Computed values

1. La2Pd3PtSn2 in P3m1: r²SCAN cell volume per atom 22.2 A^3/atom
2. MgCo in Fd-3m: r²SCAN cell volume per atom 15.2 A^3/atom [lab value: volume 15.57 Å³/atom (diffraction)]
3. Sc₄Rh₂Cu₃ in C2/m: r²SCAN cell volume per atom 16.2 A^3/atom
4. Cs₂WF₆ in P-3m1: r2SCAN+U cell volume per atom 19.1 A^3/atom
5. CaCo₂Mn₄O₁₂ in C2: r2SCAN+U+rVV10 cell volume per atom 10.9 A^3/atom
6. K3Y3TiS8 in R-3m: r2SCAN+rVV10 cell volume per atom 25.9 A^3/atom
7. LiBiIn₄S₈ in R3m: r²SCAN cell volume per atom 23.6 A^3/atom
8. RbVBrCl₄ in C2/m: r2SCAN+U+rVV10 cell volume per atom 33.2 A^3/atom
9. Bi₃O₂(PO₄)₂ in P-1: r²SCAN cell volume per atom 13.1 A^3/atom
10. CrRh₃Pt₁₂ in P4/mmm: r²SCAN cell volume per atom 14.9 A^3/atom
11. Ni3InAs in Pbcm: r²SCAN cell volume per atom 13.7 A^3/atom
12. SrCaMgSbAs in Cmc21: r2SCAN+rVV10 cell volume per atom 28.5 A^3/atom
13. AmI₂·2H₂O in C2/c: r²SCAN cell volume per atom 17.7 A^3/atom
14. La₃Co₂Sn₇ in Cmmm: r²SCAN cell volume per atom 24.7 A^3/atom [lab value: volume 24.28 Å³/atom (diffraction)]
15. Sc₆GaAs₂ in P-62m: r²SCAN cell volume per atom 20.6 A^3/atom
16. Fe2CoNi8 in C2/m: r²SCAN cell volume per atom 10.8 A^3/atom
17. LiTl₂TiCl₆ in C2/m: r2SCAN+U+rVV10 cell volume per atom 24.3 A^3/atom
18. VFeB₃ in Cmcm: r²SCAN cell volume per atom 7.8 A^3/atom
19. Ba₂Tb₂Cu₂Ti₂O₁₁ in P4/mmm: r²SCAN cell volume per atom 12.4 A^3/atom
20. Ta₄CrSi₃ in I4/mcm: r²SCAN cell volume per atom 15.1 A^3/atom
21. Pd₁₃Zn₂ in P-1: r²SCAN cell volume per atom 14.7 A^3/atom
22. Ce(AsO₄)F in Pnma: r²SCAN cell volume per atom 14.7 A^3/atom [lab value: volume 14.33 Å³/atom (120 K, diffraction)]
23. U₃NiRu₂Al₃ in P-62m: r²SCAN cell volume per atom 18.1 A^3/atom
24. CsTl₄Sb₂ in Cmmm: r2SCAN+rVV10 cell volume per atom 34.8 A^3/atom
25. RbK₂LaF₆ in R3: r²SCAN cell volume per atom 21.6 A^3/atom
26. Y2Ni4ZnSi3 in P-4m2: r²SCAN cell volume per atom 14.9 A^3/atom
27. SrMg₉Pt₂ in I4₁/amd: r²SCAN cell volume per atom 21.9 A^3/atom
28. NaOH·H₂O in Pbca: r2SCAN+rVV10 cell volume per atom 8.5 A^3/atom
29. IrPd2Pt3 in C2/m: r²SCAN cell volume per atom 14.9 A^3/atom
30. Na₅AgS₃ in C2/c: r²SCAN cell volume per atom 22.1 A^3/atom
31. Sc₃Co₂Cu in P4/mmm: r²SCAN cell volume per atom 16.1 A^3/atom
32. Ca₃Pa₂ZrN₆ in C2/m: r²SCAN cell volume per atom 14.7 A^3/atom